crystal & symmetry & method & result & experiment \\
\hline
K$_3$VO$_4$ & Pmn2$_1$, no. 31 & DFT (r2SCAN) & volume 20.1 Å³ per atom & K3VO4 (I-42m): volume = 17.82 Å³/atom (diffraction) \\
LiTl$_2$Br$_6$ & P-1, no. 2 & DFT (r2SCAN) & magnetic moment 0.00 μB per atom & - \\